We ran PBEsol on ScTaO4 [Pnc2] (+1.6% uniaxial strain along [001]) and found that its volume is 11.6 Å³ per atom.
When Pt$_{4}$SSe$_{4}$Te$_{3}$ [Pm, monoclinic] (applied [010]–[001] shear of +2.4%) is calculated with r²SCAN+D3(BJ), the energy relative to the unstrained cell is 1.205 meV/atom and the shear stress is 0.727 GPa.
We ran PW91 on Ti$_{4}$CN$_{3}$ [Cmmm, orthorhombic] (biaxially strained by -0.5% in the (100) plane) and found that its calculated band gap is 0.00 eV.
We ran PBE on LiMg$_{6}$GaO$_{8}$ [P4/mmm, tetragonal] (-2% strain applied along the [110] axis) and found that its calculated band gap is 2.46 eV.
When double perovskite La$_{2}$CrFeO$_{6}$ [R$\bar{3}$, rhombohedral] (-2% strain applied along the [0001] axis) is calculated with PBE (remark: not the ground state), the mean transverse strain is 0.537 %.
When Pt$_{2}$GeSi [P4mm, tetragonal] is calculated with PBE, the calculated band gap is 0.00 eV.
We ran PBE on MnSbSe$_{2}$I [C2/m, monoclinic] (biaxially strained by +3% in the (001) plane) and found that its longest distance from Se to its first shell of neighbours is 2.889 Å and its strain normal to the (001) plane is -2.088 %.
When Cs$_{2}$RbAgF$_{6}$ [Fm$\bar{3}$m, cubic] is calculated with WC, the calculated band gap is 0.00 eV.
When LaCu$_{4}$Al$_{8}$ [I4/mmm, tetragonal] is calculated with PET-MAD-S 1.6 (machine-learned potential), the elastic constant C44 is 53.24 GPa, the Poisson's ratio (Hill average) is 0.231, the longitudinal speed of sound in a polycrystal is 5.664 km/s, the transverse speed of sound in a polycrystal is 3.351 km/s and the elastic Debye temperature is 443.6 K.
We ran r2SCAN on TaSiCSn [P3m1, trigonal] (remark: doubtful: it includes the strain energy of another functional's geometry) and found that its energy of formation is 0.57 eV per atom.
We ran PBEsol on In$_{3}$Al$_{3}$PAs$_{5}$ [Cm, monoclinic] (-3% strain applied along the [001] axis) and found that its hole mass (harmonic mean over directions) is 0.141 m_e, its energy relative to the unstrained cell is 6.624 meV/atom and its uniaxial stress, positive in tension is -2.849 GPa.
When SnGe3O8 [Cmmm] (+2.4% uniaxial strain along [010], other dimensions held) is calculated with PET-OMat-S (machine-learned potential), the energy relative to the unstrained cell is 6.803 meV/atom and the uniaxial stress, positive in tension is 8.322 GPa.
When Hf$_{3}$Nb$_{2}$Al$_{3}$ [P6$_{3}$/mcm, hexagonal] is calculated with PBE, the density of states within about 0.4 eV of the Fermi level is 0.714 states/eV per atom.
We ran SCAN on MnCo$_{2}$Ge [Fm$\bar{3}$m, cubic] and found that its density of states within about 0.2 eV of the Fermi level is 0.317 states/eV per atom, its mean Fermi velocity is 5.331 10⁵ m/s, its spin polarisation near the Fermi level is 85.27 % and its largest spin moment on one atom is 3.189 μB. Experimentally, it has an ordered moment of 3.61 μB (for Mn, spin moment, neutron scattering).
We ran PBE+D3(BJ) on CaSe$_{2}$ [I4/mmm, tetragonal] (+2% strain applied along the [001] axis) and found that its energy relative to the unstrained cell is 1.173 meV/atom and its uniaxial stress, positive in tension is 0.759 GPa.
We ran GFN1-xTB (tight binding) on Cu [Fm-3m] (at 6 GPa) and found that its volume is 13.0 Å³ per atom. When Cu (Fm-3m) at ambient pressure is measured, the volume is 11.81 Å³/atom (diffraction).
We ran PBEsol on CuCoAl [Pmmm] and found that its density of states within about 0.2 eV of the Fermi level is 0.592 states/eV per atom, its mean Fermi velocity is 4.639 10⁵ m/s, its shear modulus (Hill average) is 67.09 GPa, its Young's modulus (Hill average) is 173.1 GPa, its Poisson's ratio (Hill average) is 0.290 and its longitudinal speed of sound in a polycrystal is 6.135 km/s.
We ran PBE on NbRuCo$_{2}$ [Pmm2, orthorhombic] and found that its density of states within about 0.4 eV of the Fermi level is 1.053 states/eV per atom.
We ran MEAM (force field) on Fe$_{2}$Co$_{7}$Ni [P3m1, trigonal] (biaxially strained by +3% in the (0001) plane) and found that its energy relative to the unstrained cell is 19.89 meV/atom and its mean in-plane stress, positive in tension is 8.906 GPa.
When CsNaNiF$_{4}$ [I4mm, tetragonal] is calculated with PBEsol, the energy of formation is -2.21 eV per atom.
When Ti$_{3}$SeS$_{2}$ [Cm, monoclinic] (uniaxial ε_[100] = +1.6%, ε$_{⊥}$ = 0) is calculated with PBEsol, the mean distance to the nearest neighbour is 2.460 Å, the shortest distance from S to its first shell of neighbours is 2.423 Å and the longest distance from S to its first shell of neighbours is 2.543 Å.
We ran PBE on Ta$_{3}$W$_{4}$Ag [Pm, monoclinic] (+0.5% strain applied along the [010] axis) and found that its lattice constant a is 2.758 Å, its lattice constant b is 4.678 Å, its lattice constant c is 10.61 Å, its density is 16.89 g/cm³, its mean distance to the nearest neighbour is 2.742 Å and its shortest distance from W to its first shell of neighbours is 2.697 Å.
When VCoNiSi$_{3}$ [R3m, rhombohedral] (+1.2% strain applied along the [0001] axis) is calculated with r2SCAN, the density of states within about 0.4 eV of the Fermi level is 0.485 states/eV per atom, the energy relative to the unstrained cell is 1.643 meV/atom and the uniaxial stress, positive in tension is 3.343 GPa.
We ran PBEsol on InGa$_{5}$Al$_{2}$N$_{8}$ [P$\bar{4}$2m, tetragonal] and found that its energy of formation is -0.70 eV per atom.
We ran r2SCAN on GaAlNP [Pmm2, orthorhombic] and found that its volume is 15.1 Å³ per atom.
When Pb$_{3}$V$_{2}$O$_{7}$ [Ccce, orthorhombic] is calculated with PBE+U, the largest spin moment on one atom is 1.010 μB.
When zinc-blende CdSe [F$\bar{4}$3m, cubic] (biaxially strained by +1% in the (001) plane) is calculated with PBEsol, the density is 5.600 g/cm³, the mean distance to the nearest neighbour is 2.642 Å, the shortest distance from Se to its first shell of neighbours is 2.642 Å, the longest distance from Se to its first shell of neighbours is 2.642 Å and the strain normal to the (001) plane is -1.454 %. Experimentally, unstrained CdSe (sphalerite, F-43m) has a density of 5.674 g/cm³.
We ran HSE06@PBE on Al2Se3 [P-3m1] (+0.8% uniaxial strain along [1-100]) and found that its calculated smallest direct gap is 1.855 eV. In the lab, unstrained Al2Se3 (wurtzite, P63mc) shows a band gap of 3.1 eV (298 K).
We ran r2SCAN on BaSr$_{2}$Nb$_{3}$O$_{9}$ [P4/mmm, tetragonal] (biaxially strained by +0.8% in the (110) plane) and found that its volume is 13.5 Å³ per atom.
We ran PBE on SrAg2 [Fd-3m] (on the lattice of NaAg2) and found that its density of states within about 0.2 eV of the Fermi level is 0.708 states/eV per atom.
When CdMgSe$_{2}$ [P$\bar{6}$m2, hexagonal] is calculated with LDA (remark: doubtful: it includes the strain energy of another functional's geometry), the energy of formation is -0.55 eV per atom.
We ran rigid-ion Morse (force field) on Sr$_{2}$ZrSnO$_{6}$ [Amm2, orthorhombic] (remark: doubtful) and found that its shear modulus (Hill average) is 97.42 GPa, its Young's modulus (Hill average) is 245.0 GPa, its Poisson's ratio (Hill average) is 0.257, its longitudinal speed of sound in a polycrystal is 7.217 km/s, its transverse speed of sound in a polycrystal is 4.125 km/s and its elastic Debye temperature is 566.8 K.